Simulation summary

Q: What does r²SCAN+U give for BaCo2O4 in Ama2, #40?
A: The volume is 15.6 Å³/atom.

Task: estimate the HSEsol result for Cl4Cu2Pd in P-1, #2 (ISPIN = 1).
Answer: theoretical least direct gap 1.70 eV and density 3.99 g/cm³

Task: estimate the DFT (r2SCAN) result for MoN4Si2 in P63/mmc, #194.
Answer: volume 10.4 Å³/atom

Q: What does r²SCAN+U give for Mn2FeTiO6 in P1?
A: The largest atomic moment is 4.06 μB, the magnetisation is 0.44 T and the lead of parallel spins over the best other order is -80.2 meV per magnetic atom.

Q: What does r²SCAN+U give for Br3TlV in P63/mmc, #194?
A: The net magnetic moment is 0.00 μB/atom.

Q: What does r²SCAN+U give for PbCo(TeO3)2 in P21/c?
A: The density is 6.90 g/cm³.

Q: What does hybrid DFT (HSE06) give for Si2O3(SO4) in C2?
A: The theoretical least direct gap is 7.51 eV, the density is 2.29 g/cm³ and the energy above competing phases is -18 meV/atom.

Task: estimate the DFT (r2SCAN) result for Na4CdS3 in Imm2.
Answer: formation energy -1.16 eV/atom

Q: What does DFT (PBE) give for BNi6Sc2 in Fm-3m, #225?
A: The density is 6.89 g/cm³, the energy above competing phases is -21 meV/atom, the cohesive energy is 5.30 eV/atom and the states at Fermi level is 1.11 per eV per atom.

Q: What does DFT (r2SCAN) give for AlIr2Mn in Cmcm, #63?
A: The net magnetic moment is 0.00 μB/atom.

Task: estimate the r²SCAN+rVV10 result for Ba4P2Te in I-42d.
Answer: formation energy -1.53 eV/atom

Task: estimate the DFT (r2SCAN) result for B2Os3SiTa3 in P-62m, #189.
Answer: density 16.12 g/cm³, energy above competing phases 137 meV/atom, cohesive energy 7.74 eV/atom and states at Fermi level 0.26 per eV per atom

Task: estimate the DFT (r2SCAN) result for Ni2Sr in P63/mmc, #194.
Answer: largest atomic moment 0.45 μB, magnetisation 0.11 T, size of the spin polarisation at Fermi level 42 % and lead of parallel spins over the best other order 3 meV per magnetic atom

Q: What does DFT (r2SCAN) give for Co9H2Ni in P4/m, #83?
A: The largest atomic moment is 1.85 μB, the magnetisation is 1.73 T, the size of the spin polarisation at Fermi level is 70 % and the lead of parallel spins over the best other order is 156 meV per magnetic atom.

Task: estimate the hybrid DFT (HSE06) result for Cu3I4Rb in P2, #3.
Answer: theoretical band gap 3.31 eV

Q: What does DFT (r2SCAN) give for Mg2Sc3Si4Zr in Amm2, #38?
A: The net magnetic moment is 0.00 μB/atom.

Q: What does r²SCAN+U give for Fe3O4 in Cm, #8?
A: The largest atomic moment is 3.92 μB, the magnetisation is 0.77 T and the lead of parallel spins over the best other order is -95.5 meV per magnetic atom.
Experimentally, Fe3O4 (Fd-3m) has an ordered moment of 3.82 μB (single crystal, for Fe, 298 K, A (tetrahedral) site, 1.2% Ti, room temperature uncertain). Experimentally, Fe3O4 (inverse spinel, Fd-3m) has a saturation magnetisation of 0.603 T (saturation).

Task: estimate the r²SCAN+U result for K2O5Ti2 in Fdd2, #43.
Answer: formation energy -2.81 eV/atom

Task: estimate the DFT (r2SCAN) result for PbRe2O6 in P4/mmm.
Answer: volume 12.9 Å³/atom

Q: What does DFT (r2SCAN) give for Hf2FeNi in Fm-3m?
A: The density is 12.34 g/cm³, the energy above competing phases is 97 meV/atom, the cohesive energy is 5.76 eV/atom and the states at Fermi level is 0.89 per eV per atom.

Task: estimate the hybrid DFT (HSE06) result for CuAu-ordered AlCuS2.
Answer: theoretical least direct gap 2.80 eV
In experiments on AlCuS2 (I-42d), the band gap is 3.5 eV (optical absorption and thermoreflectance).

Q: What does DFT (PBE) give for Sc3MnSi3 in C2/m?
A: The largest atomic moment is 1.91 μB, the magnetisation is 0.00 T, the size of the spin polarisation at Fermi level is 0.0 % and the lead of parallel spins over the best other order is -23 meV per magnetic atom.

Q: What does DFT (r2SCAN) give for CCo4Fe4 in I4/mmm, #139?
A: The formation energy is 0.01 eV/atom.

Task: estimate the r²SCAN+U result for CoF5Zn in C2/c, #15.
Answer: net magnetic moment 0.00 μB/atom